Calculated properties

Task: estimate the r²SCAN+U result for Pb2MnV2O8(OH) in P21/m.
Answer: cell volume per atom 13.0 A^3/atom
In the lab, it shows a volume of 12.91 Å³/atom (293 K, diffraction).

Q: What does DFT-r2SCAN give for Ag<sub>2</sub>Zr in P6/mmm?
A: The cell volume per atom is 18.6 A^3/atom.

Q: What does r²SCAN+rVV10 give for AgZn2Te3 in Cc?
A: The cell volume per atom is 28.8 A^3/atom.

Task: estimate the DFT-r2SCAN result for AgAu5Al4 in Immm.
Answer: cell volume per atom 17.6 A^3/atom

Task: estimate the DFT-r2SCAN result for Al<sub>5</sub>Rh<sub>4</sub>Ni in P4/mmm.
Answer: cell volume per atom 12.9 A^3/atom

Task: estimate the DFT-r2SCAN result for Pd<sub>3</sub>K<sub>2</sub>As in R-3m.
Answer: cell volume per atom 19.7 A^3/atom

Task: estimate the DFT-r2SCAN result for Zn<sub>2</sub>Ni<sub>3</sub>Ti in P4/mmm.
Answer: cell volume per atom 12.1 A^3/atom

Q: What does DFT-r2SCAN give for RhNaKO<sub>3</sub> in C2/m?
A: The cell volume per atom is 12.5 A^3/atom.